DFT (r2SCAN) run on Hf₅C₄N in #12 finished: second-highest principal plasma energy divided by the highest = 1, solar absorptance of a flat surface = 56 %, daylight transmittance at a film thickness of 200 nm = 0.00 %, Q_LSP (−ε′/ε″) at 555 nm = 0.00, reflectivity at 555 nm = 38 %, polarization-dependent reflectance difference (555 nm) = 0 points
DFT (r2SCAN) run on Fe₂Co₃Si in #164 finished: cell volume per atom = 11.2 Å³/atom
linear response in r2SCAN run on Ru₄Rh₅ in #166, spin-orbit: if heavy finished: λep = 0.45
hybrid DFT (HSE06) run on monoclinic Ga2S3 in Cc finished: calculated Eg (direct) = 2.98 eV [observed: band gap 2.8 eV]
hybrid DFT (HSE06) run on Ti₂SnO₆ in #136 finished: calculated electronic band gap = 3.28 eV
r2SCAN0 run on PdB2O4 in I-42d finished: high-frequency dielectric constant ε∞ = 3.51, lowest zone-center optical phonon frequency = 112 1/cm, ω_max(Γ) with LO–TO splitting = 1244 1/cm
DFT (r2SCAN) run on HoFe₂Si₂ in #139 finished: min. plasma freq. over all directions = 3.45 eV, intraband plasma frequency maximised over crystal directions = 4.87 eV, a-axis plasma frequency = 3.45 eV, ωp (E ∥ b) = 3.45 eV, intraband plasma frequency for c-axis polarisation = 4.87 eV, Fermi velocity (RMS average) = 5.86 10⁵ m/s
DFT (r2SCAN) run on AgMn4Se8 in F-43m finished: D_calc = 5.47 g cm⁻³, E_hull (compound itself excluded from the hull) = 16 meV/atom, cohesive energy = 3.39 eV/atom, DOS(EF) = 0.40 per eV per atom
perturbation theory (r2SCAN) run on cubic K₂Sn₂O₃, temperature: 900, bands: hse06, carriers: electrons, doping: 19 finished: electronic dielectric constant supplied to AMSET = 4.7
r2SCAN's bands fitted to HSE06's (with spin-orbit coupling) run on Cd₅OS₄ in #119, temperature: 900, bands: hse06, doping: 19 finished: HSE06+SOC band gap of the bands used (negative for band overlap) = 1.70 eV
DFT (r2SCAN) run on GaSbO4 in P21/c finished: modulus of rigidity = 108 GPa, tensile modulus = 276 GPa
DFT (r2SCAN) run on Zr₂CoGa₈ in #123, (113) face, without spin polarization finished: electron work function = 4.47 eV
DFT (r2SCAN) run on cesium tetrafluoroarsenate(III) (CsAsF₄) in #4 finished: cell volume per atom = 20.9 Å³/atom [observed: volume 21.10 Å³/atom (diffraction)]
Boltzmann equation in r2SCAN run on α-lithia, temperature: 300 finished: r2SCAN direction-averaged lattice thermal conductivity κL at 300 K = 22.34 W/(m K), worst-direction phonon thermal conductivity kph at 300 K (Boltzmann transport, r2SCAN) = 22.34 W/(m K), κL,max/κL,min at 300 K (r2SCAN, BTE) = 1.00, ⟨Γ/ω⟩ (phonon BTE, r2SCAN, 300 K) = 2.10 %, fraction of the phonon thermal conductivity carried by interband tunneling at 300 K (r2SCAN BTE) = 3.00 %
DFT (r2SCAN) run on Sc₃HgN in #221 finished: compression modulus = 121 GPa
DFT (r2SCAN) run on Y₃As₂Te in #12 finished: cell volume per atom = 26.1 Å³/atom
DFT (r2SCAN) run on LiZn₃Ga in #11 finished: modulus of rigidity = 32 GPa, tensile modulus = 79 GPa
Boltzmann equation in r2SCAN+rVV10, with In's mass set to 69.7 run on ordered In₀.₅Al₀.₅Sb in #115, temperature: 300, mass of: In, mass: 69.7 finished: relative coherence contribution to the lattice thermal conductivity at 300 K (BTE, r2SCAN, one element's mass changed) = 0.19 %, four-phonon scattering fraction for heat-carrying modes at 300 K from the Boltzmann transport equation with r2SCAN and an altered atomic mass for one element = 25.7 %, phonon MFP at 50% κL accumulation at 300 K from the r2SCAN BTE with the atomic mass of one element modified = 471.7 nm, lattice thermal conductivity along the a axis at 300 K from the Boltzmann transport equation in r2SCAN with the atomic mass of one element changed = 25.42 W/(m K), b-axis lattice thermal conductivity at 300 K (BTE, r2SCAN) with the atomic mass of one element changed = 25.42 W/(m K), r²SCAN Boltzmann transport lattice thermal conductivity κ_lat along c at 300 K with an artificial mass for one element = 21.23 W/(m K)
DFT (r2SCAN) run on Chevrel-phase Mo₃S₄, (112̄0) face finished: surface energy γ = 0.55 J m-2
r2SCAN+rVV10 run on RhPd₃Sb₈ in #10 finished: net magnetization = 0.00 Bohr magnetons per atom
DFT (r2SCAN) run on Ho₆ScSe₈ in #225 finished: electron-phonon resistivity at 300 K = 35.7 μΩ cm
DFT (r2SCAN) run on C14 Laves phase KNa₂ finished: D_calc = 0.95 g cm⁻³, E_hull (compound itself excluded from the hull) = -3 meV/atom, cohesive energy = 1.00 eV/atom, DOS(EF) = 0.56 per eV per atom
Boltzmann equation in r2SCAN+U run on FeTi₂O₂(PO₄)₂ in #14 finished: relative contribution of phonon coherences to the lattice thermal conductivity at 300 K (BTE, r2SCAN+U) = 18.00 %, mean relative phonon linewidth at 300 K (BTE, r2SCAN+U) = 2.20 %
DFT (r2SCAN) run on Hf₅Sn₃ in #193, (0001) face finished: surface energy γ = 1.62 J m-2